DFT results

With vdW-DF3-opt2, we obtain for La2Pd4Pt2Si [#12] a density of states within about 0.2 eV of the Fermi level of 0.409 states/eV per atom.
With mBEEF, we obtain for antiperovskite Sc3InN (+1% axial strain in the [001] direction) a density of states within about 0.2 eV of the Fermi level of 0.501 states/eV per atom, an energy relative to the unstrained cell of 0.900 meV/atom and a uniaxial stress, positive in tension of 1.963 GPa.
Calculations on YHfPt2 [#123] with LDA (remark: doubtful) yield a density of states within about 0.2 eV of the Fermi level of 0.740 states/eV per atom.
With HSE06, we obtain for ScIrCoGe [F-43m] (at 20 GPa) a density of states within about 0.2 eV of the Fermi level of 0.214 states/eV per atom, a spin polarisation near the Fermi level of 84.56 % and a largest spin moment on one atom of 1.451 μB.
Calculations on Ru7Al3 [#12] (at a pressure of 4 GPa) with GGA-PBEsol yield a density of states within about 0.2 eV of the Fermi level of 0.761 states/eV per atom.
Calculations on SeTe [#12] (biaxial ε_∥ = +2%, (001) plane) with HSE06+D3(BJ) yield a density of states within about 0.2 eV of the Fermi level of 0.245 states/eV per atom and a mean Fermi velocity of 9.065 10⁵ m/s.
Calculations on TaMoRuRh5 [#25] with r²SCAN-L yield a density of states within about 0.2 eV of the Fermi level of 0.564 states/eV per atom.
Calculations on La2Rh4FeP3 [#115] with r²SCAN yield a density of states within about 0.2 eV of the Fermi level of 0.531 states/eV per atom, a spin polarisation near the Fermi level of -23.93 %, a shear modulus (Hill average) of 67.26 GPa, a Young's modulus (Hill average) of 176.9 GPa, an elastic constant C11 of 237.8 GPa and an elastic constant C12 of 105.3 GPa.
With HSE06, we obtain for AgCu2LaBi2 [#164] a density of states within about 0.2 eV of the Fermi level of 0.062 states/eV per atom.
With GGA-PBEsol, we obtain for Sc2RuFeO6 [#123] a density of states within about 0.2 eV of the Fermi level of 0.722 states/eV per atom, a spin polarisation near the Fermi level of -55.53 % and a largest spin moment on one atom of 1.824 μB.
Calculations on TaFe2 [#227] with optB88-vdW yield a density of states within about 0.2 eV of the Fermi level of 1.338 states/eV per atom, a spin polarisation near the Fermi level of -18.44 % and a largest spin moment on one atom of 1.351 μB.
With HSE06, we obtain for Lu5Se4S [#139] (biaxial ε_∥ = -2%, (001) plane) a density of states within about 0.2 eV of the Fermi level of 0.267 states/eV per atom.
With rev-vdW-DF2, we obtain for V6WSi [Pm-3] a density of states within about 0.2 eV of the Fermi level of 0.830 states/eV per atom.
Calculations on L12 Ni3Sn (biaxial ε_∥ = +1%, (001) plane) with OFR2 (remark: doubtful: the average over energy may be far from the value at the Fermi level itself, and can even change the other way) yield a density of states within about 0.2 eV of the Fermi level of 0.686 states/eV per atom.
With HSEsol, we obtain for Cu2ZnGaTe4 [#82] (-1% axial strain in the [100] direction) a density of states within about 0.2 eV of the Fermi level of 0.374 states/eV per atom.
With SCAN, we obtain for Ag2F3 [#167] (relaxed from R-3c) a density of states within about 0.2 eV of the Fermi level of 0.422 states/eV per atom.
Calculations on SbPS [P4/nmm] (on the lattice of SbPSe) with HSE12 yield a density of states within about 0.2 eV of the Fermi level of 0.189 states/eV per atom.
Calculations on PuIn2 [#191] with HSE06 (remark: not the ground state; doubtful: it relaxed to a cell whose proportions differ from the given one's by over 8%) yield a density of states within about 0.2 eV of the Fermi level of 0.637 states/eV per atom, a spin polarisation near the Fermi level of 16.60 % and a largest spin moment on one atom of 5.362 μB.
With GGA-PBEsol, we obtain for NiAg4Cu3 [#12] a density of states within about 0.2 eV of the Fermi level of 0.333 states/eV per atom.
With rMS-RPBEl, we obtain for TaMo3Pt2Co2 [#42] a density of states within about 0.2 eV of the Fermi level of 0.557 states/eV per atom.
Calculations on CoMoIrRh [Pmmm] with r²SCAN yield a density of states within about 0.2 eV of the Fermi level of 0.958 states/eV per atom, a mean Fermi velocity of 3.262 10⁵ m/s, a shear modulus (Hill average) of 166.9 GPa, a Young's modulus (Hill average) of 424.5 GPa, a Poisson's ratio (Hill average) of 0.272 and a longitudinal speed of sound in a polycrystal of 6.166 km/s.
Calculations on MoP2 [#12] (ε = +2.4% along [001], all other strain components zero) with r²SCAN+SOC yield a density of states within about 0.2 eV of the Fermi level of 0.208 states/eV per atom, an energy relative to the unstrained cell of 9.567 meV/atom and a uniaxial stress, positive in tension of 8.713 GPa.
Calculations on CoNiPd4 [#38] with r²SCAN yield a density of states within about 0.2 eV of the Fermi level of 0.896 states/eV per atom, a spin polarisation near the Fermi level of -70.89 % and a largest spin moment on one atom of 2.286 μB.
Calculations on Pt4CoCu5 [#12] with GGA-PBEsol yield a density of states within about 0.2 eV of the Fermi level of 0.859 states/eV per atom, a spin polarisation near the Fermi level of -48.01 % and a largest spin moment on one atom of 1.869 μB.
Calculations on CoPd [#129] with PBEsol+SOC yield a density of states within about 0.2 eV of the Fermi level of 0.993 states/eV per atom, a largest spin moment on one atom of 1.812 μB and a largest orbital moment on one atom, in size of 0.080 μB. Experimentally, Co0.5Pd0.5 (alloy, Fm-3m) has an ordered moment of 1.97 μB (for Co, magnetic diffuse neutron scattering).
Calculations on AmNTe [#129] with HSE06+D3(BJ) yield a density of states within about 0.2 eV of the Fermi level of 0.467 states/eV per atom, a spin polarisation near the Fermi level of 29.49 % and a largest spin moment on one atom of 5.093 μB.
With r²SCAN+SOC, we obtain for Cd4SnTe5 [R-3m] a density of states within about 0.2 eV of the Fermi level of 0.149 states/eV per atom.
With GGA-PBEsol, we obtain for CsCoS2 [#71] ((100) biaxial strain, ε_∥ = -2.25%, ε_⊥ = 0) a density of states within about 0.2 eV of the Fermi level of 0.682 states/eV per atom, a spin polarisation near the Fermi level of -28.27 %, a largest spin moment on one atom of 0.453 μB, an energy relative to the unstrained cell of 4.593 meV/atom and a mean in-plane stress, positive in tension of -1.231 GPa.
With v2-sregTM, we obtain for PdTeI2 [P21/m] (+0.75% shear strain between [100] and [010]) (remark: doubtful: this method may have relaxed the cell to another structure than the given one) a density of states within about 0.2 eV of the Fermi level of 0.082 states/eV per atom.
With BLYP, we obtain for Pd4Ag3Al [#139] a density of states within about 0.2 eV of the Fermi level of 0.225 states/eV per atom.
With HISS, we obtain for MnMoFe2As4 [Pm] a density of states within about 0.2 eV of the Fermi level of 0.246 states/eV per atom, a spin polarisation near the Fermi level of 36.09 % and a largest spin moment on one atom of 4.013 μB.
With r²SCAN, we obtain for NiRuCu3 [#44] (shear strain of +3.38% between the [010] and [100] directions) a density of states within about 0.2 eV of the Fermi level of 0.879 states/eV per atom, an energy relative to the unstrained cell of 5.180 meV/atom and a shear stress of 4.175 GPa.